1. KOH·4H2O in Cmm2: r²SCAN+rVV10 magnetization M 0.00 μB per atom
2. HgMoO4 (mercury(II) molybdate) in #15: DFT (PBE) average volume per atom 14.8 A^3/atom [measured: volume 13.58 Å³/atom (diffraction)]
3. PdCs2Sb2 in #87: DFT (r2SCAN) formation energy from the elements -0.52 eV/atom
4. ordered W0.5Mo0.5Pt in #123: DFT (r2SCAN) magnetization M 0.00 μB per atom